Task: estimate the MACE-MPA-0 (machine-learned potential) result for YNiMn [Pmma] (remark: doubtful: it relaxed to a cell whose proportions differ from the given one's by over 8%).
Answer: bulk modulus K 84 GPa

Q: What does rev-vdW-DF2 give for ordered Ba1.5Sr1.5Sn0.5Ge1.5Pb [C2]?
A: The E_form is -0.6 eV atom⁻¹.

Q: What does CAM-B3LYP give for Se [C2221] (+1% uniaxial strain along [100], other dimensions held)?
A: The calculated minimum direct band gap is 4.794 eV.
In experiments on unstrained Se (P3221), the smallest direct gap is 1.95 eV (at an unstated temperature).

Q: What does PET-OMat-S (machine-learned potential) give for PuGa [P4/mmm] (remark: not the ground state)?
A: The relative energy vs. the I4/mmm polymorph is 11.34 meV per atom.

Task: estimate the HSE03 result for RuFeCoGa [P4/nmm].
Answer: magnetization M 1.3 Bohr magnetons per atom

Q: What does r2SCAN+rVV10 give for InTeCl [C2/m]?
A: The cell volume per atom is 34 Å^3/atom.

Q: What does PBEsol give for ordered SrAu5Al0.5Ga0.5 [P-4m2] (-3% uniaxial strain along [001], other dimensions held) (remark: doubtful)?
A: The strain energy is 12.16 meV per atom.

Q: What does HSE06 give for Ge3SeTe2 [Pmmn]?
A: The cell volume per atom is 26 Å^3/atom.